First-principles data

Q: What does DFT-LDA give for tetragonal BaMnSb2 (I4/mmm) (biaxially strained by -1.2% in the (100) plane)?
A: The net moment is 0.00 μB/atom.

Q: What does DFT (PBE) give for trirutile-type lithium hexafluorotitanate (-0.5% uniaxial strain parallel to [100])?
A: The volume is 11.2 Å³/atom.
Measurements on unstrained Li2TiF6 (P42/mnm) find a volume of 10.64 Å³/atom (diffraction).

Q: What does BLYP give for β-iron monoboride (Pnma)?
A: The density of states within about 0.2 eV of the Fermi level is 0.809 states/eV per atom, the spin polarisation near the Fermi level is -75.64 % and the largest spin moment on one atom is 1.184 μB.
In the lab, it shows an ordered moment of 1.1 μB (for Fe, 4 K, magnetisation).

Q: What does DFT-LDA give for monoclinic CaCd2Mg2S6Zn (Cm) (remark: doubtful)?
A: The hole mass (harmonic mean over directions) is 0.656 m_e.

Task: estimate the DFT (PBE) result for HfSiO4 (I41/amd).
Answer: lowest optical phonon at the zone centre (negative if imaginary) 144.6 cm⁻¹, mean electronic relative permittivity 3.926, long-wavelength refractive index (mean over directions) 1.982 and birefringence (extraordinary less ordinary index) 0.063
Experiment gives HfSiO4 (phase not stated) an electronic permittivity of 3.8.

Task: estimate the SevenNet-0 (machine-learned potential) result for rhombohedral Ga2InO6Sc (R3).
Answer: volume 11.3 Å³/atom

Task: estimate the WC result for rutile titanium(IV) oxide (P42/mnm).
Answer: hole mass (harmonic mean over directions) 2.620 m_e
In experiments on TiO2 (anatase, I41/amd), the hole mass is 0.8 m_e.

Q: What does DFT (PBE) give for L10 IrMn (P4/mmm)?
A: The calculated band gap is 0.00 eV.

Task: estimate the rVV10 result for tetragonal Fe2OSe (P4/mmm) (remark: not the ground state).
Answer: density 6.106 g/cm³, mean distance to the nearest neighbour 2.136 Å, lattice constant a 3.905 Å, lattice constant c 3.685 Å and mean distance from the O site to its 4 nearest neighbours 1.953 Å

Task: estimate the DFT (PBEsol) result for SiGe5N8 (Pm) (-0.8% biaxial strain in the (001) plane).
Answer: volume 12.1 Å³/atom

Task: estimate the GLLB-SC result for a free-standing 2D crystal of indium(II) telluride (both in-plane lattice constants changed by +0.5%).
Answer: calculated band gap 2.18 eV

Task: estimate the DFT (PBEsol) result for indium monophosphide.
Answer: volume 25.4 Å³/atom
In experiments on it, the volume is 25.27 Å³/atom (diffraction).

Task: estimate the DFT (PBE) result for rock-salt ZrS (Fm-3m).
Answer: density of states within about 0.2 eV of the Fermi level 0.714 states/eV per atom and mean Fermi velocity 7.693 10⁵ m/s

Q: What does GFN1-xTB (tight binding) give for tetragonal Ga6InN8Y (P-42m)?
A: The lowest optical phonon at the zone centre (negative if imaginary) is 60.00 cm⁻¹.

Task: estimate the WC result for trigonal tellurium.
Answer: lowest optical phonon at the zone centre (negative if imaginary) 70.85 cm⁻¹

Task: estimate the HSE06 hybrid DFT result for a sheet of VS2 (+2.4% biaxial strain in its plane) (remark: doubtful).
Answer: net moment 0.33 μB/atom

Q: What does DFT (PBEsol) give for rhombohedral Al4As3Sb (R3m)?
A: The volume is 24.4 Å³/atom.

Task: estimate the MACE-MPA-0+D3(BJ) (machine-learned potential) result for orthorhombic Al2LuO6Y (Imm2).
Answer: energy of formation -3.57 eV/atom

Q: What does DFT (PBE) give for tetragonal GaIn2Sb3 (I-4m2) (remark: doubtful)?
A: The elastic constant C44 is 26.64 GPa, the Poisson's ratio (Hill average) is 0.277, the Vickers hardness (empirical estimate) is 3.074 GPa, the longitudinal speed of sound in a polycrystal is 3.509 km/s, the transverse speed of sound in a polycrystal is 1.949 km/s and the elastic Debye temperature is 198.9 K.

Q: What does MACE-MPA-0 (machine-learned potential) give for orthorhombic O6Si2Sn (C222) (biaxially strained by +0.8% in the (001) plane)?
A: The volume is 16.6 Å³/atom.

Q: What does DFT-LDA give for tetragonal copper indium ditelluride (P4/mmm)?
A: The density of states within about 0.2 eV of the Fermi level is 0.464 states/eV per atom, the mean Fermi velocity is 7.448 10⁵ m/s and the energy relative to the I-42d structure is 211.4 meV/atom.

Task: estimate the DFT (PBEsol) result for monoclinic C7GeSi8 (Pm) (+0.75% uniaxial strain parallel to [010]).
Answer: longest distance from Ge to its first shell of neighbours 2.240 Å and mean transverse strain -0.131 %

Q: What does HSE06+D3(BJ) give for akimotoite (magnesium metasilicate)?
A: The calculated band gap is 8.02 eV.
In the lab, MgSiO3 (enstatite, Pbca) shows a band gap of 8.8 eV (300 K, normal-incidence specular reflectance).

Task: estimate the r2SCAN+D3(BJ) result for EuZnSn (Immm).
Answer: net moment 2.38 μB/atom

Q: What does DFT-LDA give for trigonal Ga4S3Se (P3m1) (biaxially strained by +0.75% in the (0001) plane)?
A: The hole mass (harmonic mean over directions) is 0.285 m_e.

Task: estimate the DFT (PBE) result for rhombohedral GeSiSn2 (R3m).
Answer: volume 29.0 Å³/atom

Task: estimate the DFT (PBEsol) result for hexagonal molybdenum monophosphide.
Answer: energy of formation -0.77 eV/atom

Task: estimate the DFT (PBE) result for monoclinic Ge4Si3Sn3 (Cm) (biaxially strained by +0.8% in the (100) plane).
Answer: lattice constant a 13.88 Å, lattice constant b 4.239 Å, lattice constant c 10.38 Å, density 4.581 g/cm³, mean distance to the nearest neighbour 2.532 Å and shortest distance from Sn to its first shell of neighbours 2.597 Å

Q: What does DFT (PBEsol) give for alpha-elemental iron?
A: The net moment is 2.16 μB/atom.
Measurements on it find a saturation moment per atom of 2.2 μB (bcc, 0 K).

Task: estimate the DFT (PBEsol) result for tetragonal N3Ta2Ti (I4/mmm).
Answer: density 12.31 g/cm³, mean distance to the nearest neighbour 2.127 Å, lattice constant a 3.064 Å, lattice constant c 12.98 Å and mean distance from the Ta site to its 6 nearest neighbours 2.168 Å

Q: What does DFT (PBEsol) give for orthorhombic AsB4P2Sb (Pmm2)?
A: The lowest optical phonon at the zone centre (negative if imaginary) is 134.0 cm⁻¹.

Task: estimate the DFT (PBEsol) result for orthorhombic As3GaIn2 (Imm2).
Answer: density 5.528 g/cm³, mean distance to the nearest neighbour 2.514 Å, lattice constant a 4.196 Å, lattice constant b 12.60 Å, lattice constant c 5.955 Å and mean distance from the As site to its 4 nearest neighbours 2.576 Å